Calculated properties

Ra2AuBi in Fm-3m by r2SCAN+rVV10 => K0 32 GPa
ZrTaIr2 in P4/mmm by DFT-PBE => K0 216 GPa
orthorhombic CuTe2Cl in Pcca by r2SCAN+rVV10 => K0 25 GPa
tetragonal cerium orthovanadate in I4_1/a by DFT-r2SCAN => K0 132 GPa; vs measured: CeVO4 (I41/amd): bulk modulus 112 GPa (powder, high-pressure XRD)
Ca2Rh2CuSi3 in Amm2 by DFT-r2SCAN => K0 113 GPa
triclinic ReNBr3 in P-1 by r2SCAN+rVV10 => K0 18 GPa
tetragonal CeNBr in P4/nmm by DFT-r2SCAN => K0 32 GPa
orthorhombic ZrNbCo in Fddd by DFT-PBE => K0 159 GPa
Zr2CS in R-3m by DFT-r2SCAN => K0 172 GPa; vs measured: Zr2CS (P63/mmc): bulk modulus 186 GPa (powder, 295 K, synchrotron XRD in a diamond anvil cell to 46 GPa)
cubic LaCoSi in P2_13 by DFT-PBE => K0 92 GPa
hexagonal GdPtHg in P-62m by DFT-r2SCAN => K0 107 GPa
PrFe2Si2 in I4/mmm, no spin by DFT-r2SCAN => K0 125 GPa
monoclinic KFeN2 in C2/c by DFT-r2SCAN => K0 34 GPa
rhombohedral Sc2Cu2Be15 in R-3m by DFT-PBE => K0 116 GPa
rhombohedral ScNiBe2 in R-3m by DFT-PBE => K0 116 GPa
trigonal ScMgIn in P3m1 by DFT-r2SCAN => K0 60 GPa